Calculated properties

Crystal  Space group  System  experiment  Functional  Remark  Result
HfTiN2  P-6m2  +2% uniaxial strain along [1-100], other dimensions held  -  PW91  -  calculated band gap E$_g$ 0.0 eV
Fe2 Mn1  #164  under biaxial strain of +1.5% in the (0001) plane  -  DFT (PBE)  -  lattice parameter a 4.072 Å; c-axis lattice parameter 2.407 Å; crystallographic density D$_x$ 8.006 g/cm³; avg. NN distance r$_{NN}$ 2.407 Å; minimum first-shell distance around Mn 2.407 Å; maximum first-shell Mn–neighbour separation r$_{max}$ 2.485 Å
zincblende CdTe  -  under biaxial strain of -1% in the (001) plane  unstrained CdTe (F-43m): band gap = 1.5 eV (bulk)  PBE0  -  calculated band gap E$_g$ 2.1 eV
Ca2 F6 Pb1  #164  -  -  DFT (PBE)  -  hole effective mass m$_h$* harmonically averaged over directions 4.862 m0
L10 MnPd  -  -  MnPd (CuAuI type, P4/mmm): ordered moment = 4.4 μB (for Mn, 298 K, neutron diffraction)  DFT (PBE)  not the ground state  average electron speed at the Fermi level 5.893 10⁵ m/s; spin polarisation in the vicinity of the Fermi level -37.96 %; max. atomic spin moment m$_s$ 3.950 μ_B; direction-averaged Drude plasma frequency 5.988 eV; bare in-plane plasma frequency ω$_p$,ab 5.378 eV; ħω_p,c 7.050 eV
La1 O4 Ta1  #31  -  La1 O4 Ta1 (Cmc21): volume = 13.63 Å³/atom (diffraction)  SevenNet-l3i5 (machine-learned potential)  -  volume 25 Å³ per atom
Co1 Ni1 Pd1 Ru1  #47  under biaxial strain of +3% in the (001) plane  -  DFT (PBE)  -  volume 13 Å³ per atom
Ga2 S1 Se1  -  two-dimensional crystal  -  WC  without LO-TO splitting  highest Γ-point phonon frequency 347 cm⁻¹